Calculated properties

LaBe2H7 (C2/m) | DFT (r2SCAN) | formation energy: -0.34 eV per atom
β-trilithium phosphate (#31) | DFT (r2SCAN) | formation energy: -2.59 eV per atom [observed: formation enthalpy -2096 kJ/mol, or -2.715 eV/atom (powder, 298.15 K, evaluated thermochemical data)]
orthorhombic BaSmIr (#57) | DFT (r2SCAN) | formation energy: -0.53 eV per atom
orthorhombic OsF5 (osmium pentafluoride) (#20) | r2SCAN+rVV10 | formation energy: -1.94 eV per atom
Ge2H2O3 (Fd-3m) | r2SCAN+D4 | formation energy: -1.11 eV per atom
hexagonal LiZnAs (lithium zinc arsenide) (#186) | DFT (r2SCAN) | formation energy: -0.61 eV per atom
rhombohedral CaHf2N2Se2 (#166) | DFT-PBE | formation energy: -1.64 eV per atom
trigonal BaCaFe4O8 (#162) | r2SCAN+U | formation energy: -2.19 eV per atom
monoclinic Cd3GaSb3 (#9) | r2SCAN+rVV10 | formation energy: -0.02 eV per atom
monoclinic Tl2ScInSe4 (#10) | r2SCAN+rVV10 | formation energy: -1.03 eV per atom
orthorhombic TlFeF4 (#40) | DFT-PBE | formation energy: -2.08 eV per atom
monoclinic Sr2NiH4 (#12) | DFT (r2SCAN) | formation energy: -0.52 eV per atom
tetragonal AgTaO3 (silver tantalate) (#140) | DFT (r2SCAN) | formation energy: -2.23 eV per atom
trigonal CaBe2N2 (#164) | hybrid DFT (HSE06) | formation energy: -1.06 eV per atom
rhombohedral HgGa4Sb4Se (#160) | hybrid DFT (HSE06) | formation energy: -0.28 eV per atom
tetragonal AgZn2BS4 (#111) | r2SCANh | formation energy: -0.60 eV per atom
rhombohedral Mg2HgF6 (#146) | hybrid DFT (HSE06) | formation energy: -2.90 eV per atom
cubic Na2PtH6 (#225) | DFT (r2SCAN) | formation energy: -0.44 eV per atom
hexagonal ZrPtGa (#190) | DFT-PBE | formation energy: -0.99 eV per atom
cubic Ba2MgBi6 (#225) | r2SCAN+rVV10 | formation energy: -0.47 eV per atom
Ba2CrRuO6 (R-3m) | DFT (r2SCAN) | formation energy: -2.40 eV per atom
orthorhombic Cd3BeS4 (#63) | r2SCAN+rVV10 | formation energy: -0.83 eV per atom
monoclinic Ac3SnS3 (#5) | r2SCAN+rVV10 | formation energy: -2.04 eV per atom
Co2NbGa (Fm-3m) | DFT-PBE | formation energy: -0.33 eV per atom
tetragonal Li2AuO2 (#139) | DFT (r2SCAN) | formation energy: -1.28 eV per atom
tetragonal NbNi2Be2 (#139) | DFT (r2SCAN) | formation energy: -0.23 eV per atom
Th7Os3 (P63mc) | DFT (r2SCAN) | formation energy: -0.35 eV per atom
rhombohedral Os9Ir (#160) | DFT (r2SCAN) | formation energy: 0.01 eV per atom
monoclinic Ni2VSe4 (#8) | DFT (r2SCAN) | formation energy: -0.54 eV per atom
orthorhombic ScCrB4 (#65) | DFT (r2SCAN) | formation energy: -0.73 eV per atom
FeNiPd2 (I4/mmm) | DFT (r2SCAN) | formation energy: -0.09 eV per atom
tetragonal CoI2 (cobalt diiodide) (#115) | r2SCAN+rVV10 | formation energy: -0.25 eV per atom [observed: CoI2 (CdI2 type, P-3m1): formation enthalpy -89 kJ/mol]